Computed values

r2SCAN0 run on CsBiGeS4 [P21/c] finished: calculated direct gap E_g^dir = 3.89 eV
GGA-PBE run on B2 ZrRu [Pm-3m] finished: a-axis length = 3.270 Å [lab value: a = 3.25 Å (diffraction)]
r²SCAN run on stannite copper cadmium tin selenide finished: a-axis length = 5.848 Å, c-axis length = 11.473 Å [lab value: a = 5.832 Å (tetragonal)]
r2SCAN0 run on K3SmAs2S8 [No. 15] finished: cell volume per atom = 28.1 Å³/atom [lab value: volume = 27.49 Å³/atom (220 K, diffraction)]
B3LYP run on CuCd(SeO3)2 [P21/c] finished: a-axis length = 7.357 Å, b-axis length = 11.907 Å, c-axis length = 7.481 Å, β angle = 96.29 deg
vdW-DF-cx run on PrNi5 [No. 191] finished: heat of formation = -0.27 eV/atom [lab value: formation enthalpy = -161 kJ/mol, or -0.278 eV/atom (298 K, aluminium solution calorimetry)]
r2SCAN+rVV10 run on europium monoxide (EuO) [No. 225] finished: a-axis length = 5.021 Å [lab value: a = 5.144 Å (rock salt, 300 K)]
r2SCAN+rVV10 run on InI [Cmcm] finished: total (electronic + ionic) dielectric constant = 44.3 [lab value: static permittivity = 26 (orthorhombic, 298 K)]